First-principles data

IrPtZnGa in F-43m, no. 216 | r²SCAN | ε_2^inter(3 eV) 7.9 | ε_2^inter(5 eV) 6.0
zircon-type ZrSiO4 | r²SCAN | elastic constant C11 417 GPa | elastic constant C12 66.3 GPa | elastic constant C13 154 GPa | elastic constant C33 480 GPa | elastic constant C44 110 GPa | elastic constant C66 49.0 GPa [experiment: C11 = 423 GPa (zircon), C12 = 70.3 GPa (ultrasonic pulse superposition and phase comparison), C13 = 160 GPa (zircon, 293 K, resonant ultrasound spectroscopy), C33 = 489.3 GPa (zircon, single crystal, 298 K, nonmetamict), C44 = 113.6 GPa (ultrasonic pulse superposition and phase comparison), C66 = 48.3 GPa (zircon, single crystal, 298 K, nonmetamict)]
podlesnoite (BaCa2(CO3)2F2) | r²SCAN | electron density-of-states effective mass 2.1 m₀ | effective density of states at the conduction band edge at room temperature 7.7e+19 cm⁻³ | CB1–CB2 separation 0.33 eV | hole eff. mass 4.4 m₀ | density of states effective mass of holes 6.3 m₀ | hole effective density of states (Nv) at room temperature 4e+20 cm⁻³
PuPdPH in P-6m2, no. 187 | r²SCAN | formation enthalpy -0.91 eV per atom